DFT results

With BEEF-vdW, we obtain for intermetallic CrFeIr2 [Pmm2] (remark: doubtful: it includes the strain energy of another functional's geometry) a formation energy of -0.11 eV/atom.
With DFT (LDA), we obtain for barium nickel sulfide (BaNiS3) [P6_3/mmc] (remark: doubtful: the average over energy may be far from the value at the Fermi level itself, and can even change the other way) an electronic density of states near the Fermi level (within about 0.4 eV) of 0.516 states/eV per atom.
With DFT-PBEsol, we obtain for Rh4Co2Al3Pt3 [Cmmm] (2 + 2 superlattice) a magnetization M of 0.29 Bohr magnetons per atom.
Calculations on Nb5RuSiGe [P-4m2] (2 + 2 superlattice) with DFT-PBEsol yield a formation energy of -0.47 eV/atom.
With DFT-HSE06, we obtain for LaNiSiN [P4/nmm] a formation energy of -1.13 eV/atom.
With DFT-HSE06, we obtain for Ti2Ta2Ru2Co3Ni3 [R3m] (1/1 superlattice) an electronic density of states near the Fermi level (within about 0.4 eV) of 0.755 states/eV per atom.
With DFT-PBEsol, we obtain for intermetallic Hf4Fe3Ir [P4/mmm] a bulk modulus of 192 GPa.
Calculations on Sc2Fe2CoAl [C2/m] with PBEsol+DMFT yield a maximum dynamically screened moment of a d shell in the paramagnetic state of 1.150 μB, a largest unscreened (instantaneous) d-shell local moment of 2.037 μB and a quasiparticle mass enhancement of 2.401.
With DFT-r2SCAN, we obtain for magnesium zinc silicide (MgZnSi) [P4_2/mmc] (1/1 superlattice) a bulk modulus of 66 GPa.
With AM05, we obtain for silver indium selenide (AgInSe2) [R-3m] a V/N of 21.8 A^3/atom. Measurements on AgInSe2 (I-42d) find a volume of 27.27 Å³/atom (diffraction).
With PET-OMAD-S (machine-learned potential), we obtain for intermetallic Ta3Nb3GaPt [R-3] (2/2 superlattice) a bulk modulus of 184 GPa.
With MACE-MPA-0 (machine-learned potential), we obtain for 2H-CuGaO2 [P6_3/mmc] a V/N of 11.5 A^3/atom. In experiments on CuGaO2 (R-3m), the volume is 11.32 Å³/atom (diffraction).